First-principles data

* rhombohedral Bi2MnSe2Te2 (R3m, No. 160): r2SCAN+rVV10 calculated band gap 0.76 eV
* hexagonal GaTlSSe (P-6m2, No. 187), +2% [1-100] uniaxial strain, lateral dimensions fixed: PBE+D4 calculated band gap 0.00 eV
* ordered TiSe1.5S0.5, freestanding sheet, +3% in-plane biaxial strain: PBE+rVV10L calculated band gap 0.64 eV
* HfGeSi2O8 (P2/m): HSE06@PBE calculated band gap 3.84 eV
* rhombohedral ordered Mg0.5Zn0.5O (R-3m, No. 166): GW (G₀W₀@PBE) calculated band gap 4.53 eV [experiment: Mg0.5Zn0.5O (alloy, P63mc): band gap = 4.5 eV (film)]
* HfSnSe4 (P2/m), on the lattice of HfPtSe4: PBE+D3(BJ) calculated band gap 0.00 eV
* Gd2ScAlO6 (P4/mmm): DFT (PBE) calculated band gap 1.36 eV
* tetragonal ordered Zr0.5Ti0.5O2 (I-4m2, No. 119), +1.6% isotropic strain within the (001) plane: hybrid DFT (HSE06) calculated band gap 3.48 eV [experiment: unstrained Zr0.5Ti0.5O2 (alloy, Pbcn): band gap = 3.65 eV (diffuse reflectance at room temperature)]
* rhombohedral In2GaAlS6 (indium gallium aluminum sulfide) (R3, No. 146), R3 chemical order, 62% hetero-pairs: DFT-LDA calculated band gap 0.61 eV
* pyrite iron(II) disulfide (Pa-3, No. 205): hybrid DFT (HSE06) calculated band gap 2.37 eV
* monoclinic Sc2GeSiO7 (Cm, No. 8), +1.6% isotropic strain within the (010) plane: hybrid DFT (HSE06) calculated band gap 6.27 eV
* orthorhombic ordered InCl0.5I0.5 (Amm2, No. 38), biaxially strained by +3.6% in the (001) plane, cell otherwise fixed: hybrid DFT (HSE06) calculated band gap 1.76 eV
* MoCl3, sheet, +1.2% biaxial strain in its plane: HSE06@PBE calculated band gap 1.61 eV
* tetragonal MoH (molybdenum hydride) (P42/mmc, No. 131): DFT (PBEsol) calculated band gap 0.00 eV
* hexagonal AlB3N4 (P-6m2, No. 187), at p = 8 GPa: PBE0 calculated band gap 5.44 eV
* monoclinic MgCrSi (magnesium chromium silicide) (C2, No. 5): DFT (PBEsol) calculated band gap 0.00 eV